Calculated properties

formula, space group, system, experiment, functional, remark, result
Ga2In3P3As2, Imm2, -, -, SevenNet-0 (machine-learned potential), without LO-TO splitting, highest zone-center phonon 310 cm⁻¹
Ge2Sb4SeTe7, P1, "Cd on the Sb site (site 3 of 4), 1 in 8", -, optB88-vdW, doubtful: it includes the strain energy of another functional's geometry, substitution energy -0.23 eV
LiGe2N3, Cmc21, "(110) surface plane, 9.6 Å film", -, HSE06+D3(BJ), -, ionization energy 6.48 eV
GaAlBAs3, P3m1, "(11-20) surface, 7.7 Å film", -, r2SCAN, -, mean distance to the nearest neighbour 2.239 Å; distance between the film's outermost nuclei 6.586 Å; shortest distance between two atoms 2.040 Å
Al6AsP2Sb3, Cm, -, -, HSE06, -, computed band gap 1.08 eV
MgZn2Cd3O6, C2, -, -, revPBE+D3(BJ), doubtful: it includes the strain energy of another functional's geometry, formation energy -1.32 eV per atom
Pd, Fm-3m, "(001) surface, 5.8 Å film", -, PBEsol, -, density of states within about 0.2 eV of the Fermi level 2.225 states/eV per atom
chalcopyrite CuAlSe2, I-42d, "(110) surface, 6.0 Å film", -, PET-OMAD-S (machine-learned potential), -, surface energy 0.38 J/m²
BaSr3Sn4O8, P1, -, -, PBEsol, -, electron effective mass 0.70 electron masses
Ga6P2NAs3, P31m, -, -, PET-OMat-S (machine-learned potential), -, formation energy -0.29 eV per atom
lutetium scandium oxide LuScO3, P3m1, "(11-20) surface plane, 3.4 Å film", -, LDA, -, mean distance to the nearest neighbour 1.980 Å; distance between the film's outermost nuclei 2.086 Å; shortest distance between two atoms 1.919 Å
Rb3Bi intermetallic, -, "(0001) film, about 12 Å thick, with Cs for the outermost Rb", -, HSE03, -, computed smallest direct gap 0.488 eV
CuAgAs2S2, Pmn21, "(100) surface plane, 5.8 Å film", -, r2SCAN, -, ionization energy 5.17 eV
TiSeTe, P-6m2, "Sb substituting for Te, 1 in 8", -, r2SCAN, doubtful: it includes the strain energy of another functional's geometry, substitution energy 1.41 eV
titanium niobium germanide TiNbGe4, F222, -, -, TPSS, -, density of states within about 0.4 eV of the Fermi level 0.364 states/eV per atom
iron nickel bromide FeNi2Br6, C2/m, "sheet, 2 layers", -, rev-vdW-DF2, -, largest spin moment on one atom 3.493 μB
PtAu intermetallic, P4/mmm, "(101) surface plane, 9.1 Å film", -, PBEsol, -, mean distance to the nearest neighbour 2.706 Å; distance between the film's outermost nuclei 8.119 Å; shortest distance between two atoms 2.612 Å
scandium aluminum nitride ScAl3N4, Cm, "(010) surface plane, 6.4 Å film", -, optB88-vdW, -, electron affinity 2.48 eV
ScInN2, Pmmn, -, -, PET-MAD-S 1.6 (machine-learned potential), -, volume 11.9 Å³ per atom
lithium tantalum oxide LiTaO3, R-3c, -, "a = 5.22, c = 13.763 Å (trigonal); LiTaO3 (trigonal (3m), R3c): density 7.46 g/cm³ (single crystal)", PBEsol, -, density 7.368 g/cm³; mean distance to the nearest neighbour 1.973 Å; lattice constant a 5.190 Å; lattice constant c 13.68 Å; mean distance from Li to its 3 nearest neighbours 1.971 Å
MgSiO3, C2/m, -, -, LDA, -, electron effective mass 0.41 electron masses
MnSeO3, Pnma, "(100) surface, 12.0 Å film", -, PBEsol, not the ground state, largest spin moment on one atom 3.996 μB
rutile MgF2, -, "(001) surface plane, 6.0 Å film", -, PET-MAD-S 1.6 (machine-learned potential), -, surface energy 1.10 J/m²
hcp Hf, P63/mmc, "substitutional Sc dopant, 1 in 36", -, PBEsol, -, lattice constant a 3.157 Å; lattice constant c 4.993 Å; mean distance from the doped site to its 12 nearest neighbours 3.132 Å; change in volume per atom 0.086 %
Zn2Na2AsSb, P4mm, "neutral Zn antisite on the Na site (9-fold site), 24-atom cell", -, PBEsol, -, density of states within about 0.4 eV of the Fermi level 0.173 states/eV per atom
indium aluminum oxide InAl3O6, R3, -, -, PBE, -, formation energy -2.60 eV per atom
LiCl, P63mc, -, LiCl (Fm-3m): band gap 9.4 eV, PBE, -, computed widest gap near the Fermi level 5.922 eV; computed gap between filled and empty levels 5.922 eV
Ti2Hf4C3N3, C2/m, -, -, PBE, -, density of states within about 0.4 eV of the Fermi level 0.265 states/eV per atom
NiPd3, Pm-3m, -, -, PBE, -, density of states within about 0.4 eV of the Fermi level 1.554 states/eV per atom; spin polarisation near the Fermi level -48.47 %; largest spin moment on one atom 0.870 μB; energy of mixing from Ni and Pd in the Fm-3m structure 28.77 meV/atom
TiSi4C5, R3m, -, -, PBEsol, -, lattice constant a 3.118 Å; lattice constant c 38.62 Å; density 3.375 g/cm³; mean distance to the nearest neighbour 1.902 Å; mean distance from Ti to its 4 nearest neighbours 1.996 Å
platinum indium phosphide Pt5InP, P4/mmm, "Ge on the P site, 1 in 4", -, PBE, -, lattice constant a 4.007 Å; lattice constant c 7.098 Å; mean distance from the doped site to its 8 nearest neighbours 2.522 Å; change in volume per atom 0.938 %
tungsten molybdenum selenide WMoSe4, P-1, "Bi on the Mo site, 1 in 4", -, PBE+D3(BJ), doubtful, net spin moment of the cell 0.240 μB; largest spin moment on one atom 0.041 μB